Within DFT (LDA), W₂TiMoS₈ (P3m1) (+1.6% biaxial strain in the (0001) plane) is found to have a calculated VBM–CBM gap of 0.0 eV.
TaMoCo₄Al₂ (P4/mmm) (-1.5% biaxial strain in the (001) plane) was studied in r²SCAN+SOC, where its calculated VBM–CBM gap equals 0.0 eV.
Within DFT-HSE06, ZrHfSi (I4/mmm) is found to have a calculated VBM–CBM gap of 0.0 eV.
Within DFT-HSE06, Li₁₀GeP₂S₁₂ (P4₂mc) is found to have a calculated VBM–CBM gap of 3.2 eV.
CaGe₂S₃ (I4/mmm) (on the lattice of CaSn2S3) was studied in GLLB-SC, where its calculated VBM–CBM gap equals 1.6 eV.
Fe₃B₂ (P4/mbm) was studied in DFT (LDA), where its calculated VBM–CBM gap equals 0.0 eV.
C₄H₅BrN₂O (P1̄) was studied in HISS, where its calculated VBM–CBM gap equals 5.7 eV.
Cu₃VSe₂Te₂ (I4̄m2) was studied in PBEsol0, where its calculated VBM–CBM gap equals 2.0 eV.
La₂MnIr₄As₃ (P4̄m2) was studied in DFT-HSE06 (remark: not the ground state), where its calculated VBM–CBM gap equals 0.0 eV.
Within HISS, Sc₂HfZr₃Zn₆ (I4mm) (+2% biaxial strain in the (001) plane) is found to have a calculated VBM–CBM gap of 0.0 eV.
Within PBEsol+DMFT, Fe₂Rh₅Pt (I4/mmm) (+3% biaxial strain in the (001) plane, other dimensions held) is found to have a calculated VBM–CBM gap of 0.0 eV.
Within HSE12s, TaCoNiGa (P4/nmm) is found to have a calculated VBM–CBM gap of 0.0 eV.
C₅H₈O₃S₂ (P2₁/c) (at 2 GPa) was studied in DFT-r2SCAN, where its calculated VBM–CBM gap equals 3.1 eV.
Within DFT-HSE06, Zr2Mo2CrC5 (R3m) is found to have a calculated VBM–CBM gap of 0.0 eV.
Within BEEF-vdW, TaTi₃P₄ (C2) (at 16 GPa) is found to have a calculated VBM–CBM gap of 0.0 eV.
TaRuFeAl (F4̄3m) was studied in optB88-vdW, where its calculated VBM–CBM gap equals 0.2 eV.
YSc₂In₂N₅ (C2/m) was studied in DFT-r2SCAN, where its calculated VBM–CBM gap equals 1.8 eV.
Within DFT-PBEsol, NaLa2TlSe3S (C2/m) (C2/m order with 50% unlike pairs) is found to have a calculated VBM–CBM gap of 1.2 eV.
AgH₄WNSe₄ (I4̄) (on the lattice of AgH4WNS4) was studied in HSE06+D3, where its calculated VBM–CBM gap equals 1.8 eV.
NbMoTi4Si2C8 (Pm) was studied in DFT-HSE06, where its calculated VBM–CBM gap equals 0.0 eV.
Within HSE03+SOC, Sc₃HfCd₄ (P4/mmm) is found to have a calculated VBM–CBM gap of 0.0 eV.
Within rVV10, beta-tin selenide (-1.5% biaxial strain in the (001) plane) is found to have a calculated VBM–CBM gap of 0.3 eV. In experiments on unstrained SnSe (Pnma), the band gap is 0.88 eV (polycrystal, 95% dense, UV-Vis-NIR reflectance).
boron monoselenide (BSe) (R3̄m) (at 2 GPa) was studied in DFT (LDA), where its calculated VBM–CBM gap equals 1.8 eV.
Within rev-vdW-DF2, VPtSe₃Te (Cm) (+3% biaxial strain in the (100) plane, other dimensions held) is found to have a calculated VBM–CBM gap of 0.0 eV.
MgHgCd2Te4 (R3m) was studied in DFT-r2SCAN, where its calculated VBM–CBM gap equals 0.8 eV.
C₃H₇NO₂ (P1̄) (at 1 GPa) was studied in LC-ωPBE, where its calculated VBM–CBM gap equals 13.3 eV.
LuMgF₅ (C2/c) was studied in DFT-HSE06, where its calculated VBM–CBM gap equals 9.4 eV.
Within DFT-HSE06, BaLaNO (R3m) (-2.4% biaxial strain in the (0001) plane, other dimensions held) is found to have a calculated VBM–CBM gap of 1.7 eV.
SiCl₃ (R3̄) was studied in DD-r²SCANH, where its calculated VBM–CBM gap equals 8.5 eV.
Ba₃Sr₃Ir₃Al₂Ga (Cm) (+1.6% uniaxial strain along [010]) was studied in HSEsol, where its calculated VBM–CBM gap equals 0.0 eV.
indium disilicate (In₂Si₂O₇) (C2/m) was studied in DFT-PBEsol, where its calculated VBM–CBM gap equals 2.8 eV.
Within DFT-HSE06, Ca2RhZnO6 (C2/m) is found to have a calculated VBM–CBM gap of 0.8 eV.